First-principles data

LDA gives Mn3Pd2 (No. 123) (remark: not the ground state; doubtful) a calculated band gap of 0.00 eV.

LDA gives WP2 (No. 12) (+3% [100] uniaxial strain) a calculated band gap of 0.00 eV. In experiments on unstrained WP2 (Cmc21), the band gap is 0 eV (a metal, no gap).

BLYP gives Ti2V3C4 (No. 12) (pressure: 12 GPa) a calculated band gap of 0.00 eV.

PBEsol gives zinc-blende AlSb (+1.5% biaxial (110) strain at constant perpendicular cell length) a calculated band gap of 1.05 eV. Experiment gives unstrained AlSb (zincblende, F-43m) a band gap of 1.65 eV.

r2SCAN+SOC predicts that Ti2Ru2CN (No. 44) has a calculated band gap of 0.00 eV.

PBEsol predicts that AlB3P4 (Cm) (+1.6% biaxial strain in the (010) plane) has a calculated band gap of 0.16 eV.

HSE06 predicts that Mg3Zn2S3Se2 (No. 160) has a calculated band gap of 3.17 eV.

PBEsol predicts that MgZnO2 (No. 129) (-1% biaxial strain parallel to (001)) has a calculated band gap of 1.97 eV. As measured, Mg0.5Zn0.5O (alloy) has a band gap of 4.5 eV (film, metastable solid solution).

PBEsol+SOC predicts that Mo (P6/mmm) has a calculated band gap of 0.00 eV. When Mo (phase not stated) is measured, the band gap is 0 eV (a metal, no gap).

r2SCAN predicts that Cs2K2BeBi2 (No. 160) has a calculated band gap of 0.97 eV.

MS2 gives NaScTe2 (No. 164) a calculated band gap of 0.99 eV. In the lab, NaScTe2 (R-3m) shows a band gap of 1.2 eV (powder, optical absorption).

HSEsol gives CdHgSe2 (No. 123) a calculated band gap of 0.00 eV.

r2SCAN predicts that ZnPbTe2 (No. 115) has a calculated band gap of 0.48 eV.

LDA gives Be2SnSiAs4 (I-4) a calculated band gap of 0.55 eV.

rVV10 gives Sn2SiS3Se3 (P3m1) (on the lattice of Sn2GeS3Se3) a calculated band gap of 0.41 eV.

LDA gives VTaCSe2 (P3m1) a calculated band gap of 0.00 eV.